Calculated properties

With BEEF-vdW, we obtain for Mn₂Mo₃O₈ in P6₃mc, #186 a m_spin(Mn) of 4.06 μB and a m_spin(Mo) of 0.00 μB. In the lab, it shows an ordered moment of 4.2 μB (for Mn, with the two Mn sites' moments constrained to be equal, at 2 K, by neutron diffraction, on a powder).

Calculations on rutile MnF₂ with r2SCAN+D4 yield a m_spin(Mn) of 4.21 μB. In experiments on MnF2 (P42/mnm), the ordered moment is 5 μB (rutile, for Mn).

With revTPSS, we obtain for B20 MnSi a m_spin(Mn) of 1.00 μB. Measurements on it find an ordered moment of 0.4 μB (B20, for Mn, approximate, helical ordered state).

Calculations on L21 Cu₂MnAl with PBE+D3 yield a m_spin(Mn) of 3.27 μB. In the lab, Cu2MnAl (Fm-3m) shows an ordered moment of 3.7 μB (for Mn, 77 K, neutron diffraction).